Computed values

SevenNet-0 (machine-learned potential) predicts that rhombohedral indium palladium germanide (In$_2$Pd$_3$Ge) in #166 has a lowest optical phonon at the zone centre (negative if imaginary) of -55.11 cm⁻¹.
PBE+D3(BJ) predicts that 1T-HfS$_2$ (+1.5% biaxial strain in the (0001) plane) has a calculated band gap of 0.9 eV. In experiments on unstrained HfS2 (1T octahedral layered, P-3m1), the band gap is 1.96 eV.